- barium metaniobate (Pbam): HSE06 calculated largest spacing between adjacent energy levels near the Fermi level 4.133 eV, calculated energy separation between the highest filled and lowest empty states 4.133 eV [experiment: BaNb2O6 (C2221): band gap = 3.84 eV (powder, diffuse reflectance)]
- ordered W0.5Mo0.5Te2 (Cmm2), atomically thin sheet, 3 layers: rev-vdW-DF2 ionization potential (IP) 4.83 eV
- Ca3MgIn12 (P4/mmm): r2SCAN+SOC (remark: doubtful) N(E) within ~0.4 eV of EF 0.449 states/eV per atom
- calcium orthostannate (Pbam), point defect Nb_Sn, 1 in 4: Hartree-Fock (remark: doubtful: a hybrid seldom loses a moment, so this one has probably kept a false state from its start) calculated largest spacing between adjacent energy levels near the Fermi level 7.733 eV, calculated energy separation between the highest filled and lowest empty states 0.000 eV [experiment: undoped Ca2SnO4 (Pbam): band gap = 5.05 eV]
- Zn6S2Se3Te (P-4m2), point defect v_Zn^{×} (site 3 of 3), 24-atom cell, from the pure elements: LDA (remark: doubtful: it includes the strain energy of another functional's geometry) ΔEf 3.63 eV
- (100)-oriented Pb3Sn2Se2Te3 surface (C2/m), 6.4 Å film: PBEsol ionization potential (IP) 4.39 eV
- Ag6AsPO8 (R3): LDA hole eff. mass (directional harmonic avg.) 1.970 mₑ
- LaTi2Ga4, thin film exposing the (100) face, about 14 Å thick (on the ordered crystal's own axes), with Al for the outermost Ga: HSE06 E_vac − EF 4.30 eV
- Fe2IrZn (Cmmm), point defect Ir_Zn^{×}, 32-atom cell: r2SCAN (remark: doubtful: it relaxed to a cell whose proportions differ from the given one's by over 8%) N(E) within ~0.4 eV of EF 0.574 states/eV per atom, spin polarization P close to the Fermi level -27.26 %, M_tot per cell 52.52 μB, largest on-site spin moment 3.096 μB
- Pb2RuBiO6, (001) film, about 8 Å thick (on the ordered crystal's own axes), with Ba for the outermost Pb: HSE06 electron affinity χ 1.60 eV
- (010)-oriented ordered Cd0.4Hg0.6S0.2Te0.8 surface (Cm), 6.8 Å film: PBEsol ionization potential (IP) 5.15 eV
- In4Ga3P3As4 (Cm), Ti substituting for In (next to 3 As and 1 P), 1 in 12: PBEsol substitutional energy -0.09 eV